Compound	Space group	Case	Functional	Remark	Highest optical phonon frequency at Γ [1/cm]	experiment
Y3Sc2InN6	C2/m	-	HSE06 hybrid DFT	without LO-TO splitting	609	-
orthorhombic strontium cadmium oxide (Sr2CdO3)	Imm2, #44	ε_biax = +2.4% in the (001) plane, all other strains zero	DFT (PBEsol)	doubtful: the cells may differ in a second way, such as a distortion that only some of them made, so their differences needn't come from the stated change; without LO-TO splitting	446	-
cubic WAgNi4 intermetallic	F-43m, #216	-	EAM (force field)	without LO-TO splitting	405	-
tetragonal hafnia	-	-	r2SCAN meta-GGA	without LO-TO splitting	688	HfO2 (P21/c): highest zone-centre phonon 773 cm⁻¹ (Raman scattering)
tetragonal La2AsTe	P4/mmm, #123	at the lattice parameters of La2AsSe	DFT (PBEsol)	without LO-TO splitting	210	-
monoclinic CsC2O2	C2/m, #12	uniaxially strained by +2.4% along [010], zero transverse strain	DFT (PBEsol)	without LO-TO splitting	1769	-
triclinic MnIn2S2Se2	P1, #1	at the lattice parameters of MnGa2S2Se2	SevenNet-l3i5 (machine-learned potential)	without LO-TO splitting	320	-
wurtzite indium nitride	-	-	DFT (PBEsol)	without LO-TO splitting	560	InN (F-43m): highest zone-centre phonon 457 cm⁻¹ (film, Raman scattering)